BaYSi4 [P6/mmm, hexagonal] by OFR2 => near-Fermi-level density of states (DOS, window half-width ≈ 0.4 eV) 0.473 states/eV per atom
In5AlP4Sb2 [Cm, monoclinic] by HSE06 => computed energy gap 0.45 eV
CrRu2 [C2/m, monoclinic], +1.2% biaxial strain in the (001) plane by PET-OMat-S (machine-learned potential) => average volume per atom 13.3 Å³ per atom
V3Cr3Sb2 [R32, rhombohedral] by PBEsol => computed energy gap 0.00 eV
Ta5MoCo4 [P4/mmm, tetragonal] by EAM (force field) => lowest Γ-point phonon frequency excluding acoustic modes (imaginary reported as negative) 51.80 cm-1
TaW2SiMo2 [I4/mmm, tetragonal] by LDA => near-Fermi-level density of states (DOS, window half-width ≈ 0.4 eV) 0.688 states/eV per atom
Sr2UCu2S5 [C2/m, monoclinic], +4.5% shear strain between [001] and [010] by PBEsol => magnetic moment per atom 0.20 μB per atom
CsPbInBr5Cl [P1], at 3 GPa by MACE-MPA-0 (machine-learned potential) => average volume per atom 30.9 Å³ per atom
C34H16 [P21/c], -0.75% biaxial strain in the (001) plane by HSE06+D3 => conduction-band effective mass 1.25 m_e
Si5CSn4 [R3m, rhombohedral] by PET-OMAD-S (machine-learned potential) => elastic stiffness coefficient c44 29.18 GPa, Poisson's ratio (Hill) 0.290, theoretical Vickers hardness (H_v, empirical model) 5.172 GPa, isotropic aggregate V_P 5.075 km s⁻¹, shear sound speed (polycrystalline) 2.759 km s⁻¹, Debye temperature (elastic) 321.5 K
LiVPtCd [F-43m, cubic] by PBEsol => arithmetic mean of the Voigt and Reuss shear moduli 49.27 GPa, polycrystalline Young's modulus (Hill) 132.6 GPa, elastic stiffness coefficient c11 178.0 GPa, elastic stiffness coefficient c12 125.5 GPa, elastic stiffness coefficient c44 75.04 GPa
CdTeMoO6 [P-421m, tetragonal], +2% uniaxial strain along [110] by rVV10 => average volume per atom 14.6 Å³ per atom [measured: unstrained CdTeMoO6 (P-421m): volume 14.07 Å³/atom (293 K, diffraction)]
Zn3Se2Te [I-4m2, tetragonal], +2% uniaxial strain along [100] by HSE06 => average volume per atom 25.2 Å³ per atom
Ta2Co3NiSi6 [R3m, rhombohedral] by MACE-MPA-0 (machine-learned potential) => formation energy from the elements -0.33 eV/atom
Ta2MoWSi2C6 [Cm, monoclinic], +2.4% biaxial strain in the (001) plane by SevenNet-l3i5 (machine-learned potential) => strain energy 10.93 meV/atom, half-trace of the in-plane stress tensor (compression negative) 5.712 GPa
TiSHCl [R3m, rhombohedral] by HSE06+D3(BJ) => computed E_g (direct) 2.272 eV, reciprocal of the direction-averaged inverse hole effective mass 1.001 m_e